Simulation summary

Task: estimate the rev-vdW-DF2 result for LaZrN2 (space group R-3m) (+2.25% equibiaxial strain in (0001)).
Answer: mean atomic volume 15 A^3/atom

Q: What does DFT-PBEsol give for Mn2FePtCo2 (space group P4mm)?
A: The ΔEf is 0.0 eV/atom.

Task: estimate the PET-OMAD-S (machine-learned potential) result for Hf5C3P2 (space group R-3m) (remark: without LO-TO splitting).
Answer: highest-frequency Γ mode without LO–TO splitting 604 cm-1

Q: What does PBEsol+D3(BJ) give for orthorhombic ZnGeN2 (under uniaxial strain of +2% in the [001] direction, other dimensions fixed)?
A: The calculated Eg^dir is 1.758 eV.
Measurements on unstrained ZnGeN2 (Pna21) find a band gap of 3.42 eV (powder).